At the HSE06+D3 level, Ag2GaAlTe4 (space group I-4, no. 82) shows a volume of 29.2 Å³ per atom.

At the DFT-r2SCAN level, Mo9Se11 (space group Cmcm, no. 63) shows a density of 6.45 g/cm³, an energy above competing phases of 60 meV/atom, a cohesive energy of 4.48 eV/atom and a states at Fermi level of 0.55 per eV per atom.

At the a Pourbaix diagram (r²SCAN, with tabulated energies of ions and oxides) level, ordered Sc0.25Al0.75N (space group Pmn21, no. 31) (pH: 7) shows a driving force to decompose in water at pH 7 and 1.23 V of 3.12 eV per atom, a share of its atoms other than O and H that dissolve or leave as gas at pH 7 and 1.23 V of 50 % and a volume of the solids with oxygen that it turns into at pH 7 and 1.23 V, over its own of 1.9.

At the r²SCAN+rVV10 level, Ga4SnAs2Se (space group I-42m, no. 121) shows a calculated band gap of 0.59 eV.

According to r²SCAN+rVV10, TiV2O4 (space group Cmmm, no. 65) has a largest atomic moment of 1.91 μB, a magnetisation of 0.00 T and a lead of parallel spins over the best other order of -292 meV per magnetic atom.

At the r²SCANh level, HgWO4 (space group C2/c, no. 15) shows a calculated band gap of 3.56 eV.

At the DD-RSH-CAM level, α-CaAlF5 shows a calculated excess of the least direct gap over the band gap by DD-RSH-CAM of 0.00 eV.

According to phonons alone in PBEsol, at 300 K, B2 MgAg (space group Pm-3m) has a mean free path of electrons at 300 K of 25.8 nm.

According to DFT-r2SCAN, HgZn2Se3 (space group Cc, no. 9) (temperature: 300) has a lattice thermal conductivity in its best direction at 300 K by the Boltzmann equation in r2SCAN of 1.81 W/(m K), a mean lattice thermal conductivity with one isotope of each element at 300 K by the Boltzmann equation in r2SCAN of 1.62 W/(m K), a share of the heat-carrying phonons' scattering that is by four-phonon collisions at 300 K by the Boltzmann equation in r2SCAN of 23.2 %, a free path beyond which half of the heat is carried at 300 K by the Boltzmann equation in r2SCAN of 61.4 nm, a lattice thermal conductivity along a at 300 K by the Boltzmann equation in r2SCAN of 1.65 W/(m K) and a lattice thermal conductivity along b at 300 K by the Boltzmann equation in r2SCAN of 1.37 W/(m K).

According to DFT-r2SCAN, ZrNbN (space group P4/nmm, no. 129) has a resistivity at 300 K of 24.4 μΩ cm.

At the DFT-r2SCAN level, a (111)-oriented Fe21Al2B6 surface (space group Fm-3m, no. 225) shows a work function of 4.08 eV.

At the DFT-r2SCAN level, Zr5BN4 (space group I4/m, no. 87) shows a calculated band gap of 0.00 eV.

According to r²SCAN, from the Fermi surface, Pd4Ag3 (space group R-3m, no. 166) has a mean plasma frequency of 5.93 eV.

At the r²SCAN+rVV10 level, Li2CdSnSe4 (space group Pmn21, no. 31) shows a bulk modulus of 35 GPa.

According to r²SCAN+rVV10, ordered Hf0.25Zr0.75O2 (space group P1, no. 1) has a net moment of 0.00 μB per atom.

At the DFT-r2SCAN level, a (011)-oriented MnOs surface (space group Pmma, no. 51) shows a surface energy of 2.37 J/m².

According to r²SCAN, from the Fermi surface, Ni2Zn3Si (space group Fd-3m, no. 227) has a mean plasma frequency of 4.85 eV.

At the r²SCAN, harmonic level, monoclinic VO2 (space group P21/c, no. 14) shows a lowest optical phonon at Γ (negative if imaginary) by r2SCAN of -144 cm⁻¹, a highest phonon at Γ without the LO shift by r2SCAN of 667 cm⁻¹, a lowest phonon among the waves that double the cell (negative if imaginary) by r2SCAN of -165 cm⁻¹, a most imaginary phonon (negative, or 0 if there is none) by r2SCAN of -165 cm⁻¹ and a top of the phonon spectrum by r2SCAN of 667 cm⁻¹. In experiments on it, the highest zone-centre phonon is 710 cm⁻¹ (low-temperature phase, infrared-active, E perpendicular to a_m, infrared spectroscopy).

At the r²SCAN+U level, a (010)-oriented NaBi2FeO6 surface (space group P21, no. 4) (remark: may be polar) shows a surface energy of 0.87 J/m².

According to r²SCAN+rVV10, the (10-10) face of cadmoselite (CdSe) has a surface energy of 0.43 J/m².

According to r²SCAN+DMFT at 600 K with a U on the anions, paramagnetic, from the conductivity under 0.5 eV, SmTi4N6 (space group C2/m, no. 12) (double counting: following, bands: r2scan, kelvin: 600, wavelength: 633) has a plasma energy of the conductivity under 0.5 eV by DMFT of 2.95 eV.

According to r²SCANh, lithiowodginite (LiTa3O8) has a calculated band gap of 4.79 eV.

At the DFT-HSE06 level, La3AgGeS7 (space group P63, no. 173) shows a calculated band gap of 2.82 eV. In experiments on it, the band gap is 2.5 eV (hexagonal).

According to DFT-r2SCAN, TaMo3 (space group Pm-3n) has a density of 11.81 g/cm³, an energy above competing phases of 218 meV/atom, a cohesive energy of 6.11 eV/atom and a states at Fermi level of 0.76 per eV per atom.